Calculated properties

HgS₅Zn₄ [I-4m2, tetragonal] by PET-MAD-S 1.6 (machine-learned potential) (remark: without LO-TO splitting) => highest optical phonon frequency at Γ 318 1/cm
As₂Ga₃P [Imm2, orthorhombic], -1.5% uniaxial strain along [001] by HSE06@PBE => theoretical min. direct gap 1.338 eV
BiNbTe₄ [Imma, orthorhombic] by optB88-vdW => cell volume per atom 35.2 Å³/atom
O₄VW [Cmmm, orthorhombic], spins alternating (010) planes by DFT-PBE => magnetization M 0.00 μ_B/atom
t-Te, +1.2% uniaxial strain along [0001] by PBE+D3(BJ) => lowest Γ-point phonon frequency excluding acoustic modes (imaginary reported as negative) 79.89 1/cm
BiGe₂Sb₃Te₈, nanosheet, +2.25% biaxial strain in its plane by MACE-MPA-0 (machine-learned potential) => strain-induced change in total energy 5.941 meV/atom, average in-plane stress (tensile positive) 1.754 N/m
Ru2NiSi6 [I4/mmm] by DFT-PBEsol => mass per unit volume 5.592 g/cm³, average nearest-neighbor distance ⟨dNN⟩ 2.380 Å, unit-cell edge length a 3.805 Å, c 17.61 Å, average distance from the Ru site to its 8 nearest neighbors 2.440 Å
alpha-quartz GeO₂ [P3₂21, trigonal] by DFT-PBE => unit-cell edge length a 5.088 Å, c 5.766 Å, mass per unit volume 4.032 g/cm³, average nearest-neighbor distance ⟨dNN⟩ 1.766 Å, shortest O–X distance (X in the first shell) 1.766 Å, d_max from O to its first coordination shell 1.771 Å [experiment: a = 4.97, c = 5.65 Å (low-quartz structure, hexagonal), density = 4.23 g/cm³ (hexagonal, 298 K)]
GeSi2 [P-3m1], -2% biaxial strain in the (0001) plane by DFT-PBEsol => unit-cell edge length a 3.817 Å, c 9.607 Å, mass per unit volume 3.529 g/cm³, average nearest-neighbor distance ⟨dNN⟩ 2.349 Å, shortest Si–X distance (X in the first shell) 2.342 Å, d_max from Si to its first coordination shell 2.357 Å
Pb₃S₂Se₂Sn, nanosheet by MACE-MPA-0 (machine-learned potential) => ΔHf -0.47 eV per atom
GeO₄Si [Cmmm, orthorhombic], +1.2% uniaxial strain along [100] by DFT-PBEsol => strain-induced change in total energy 1.806 meV/atom, applied uniaxial stress (σ > 0 for tension) 5.529 GPa
rocksalt HLi, -0.8% uniaxial strain along [111] by PBEsol+D3(BJ) => lowest Γ-point phonon frequency excluding acoustic modes (imaginary reported as negative) 705.0 1/cm, ⟨ε∞⟩ 4.889, long-wavelength refractive index n∞ averaged over polarisation directions 2.211, optical anisotropy Δn (ne − no) 0.001 [experiment: unstrained HLi (Fm-3m): electronic permittivity = 3.61, refractive index = 1.9847 (at 589.2 nm, 298 K, prism refraction)]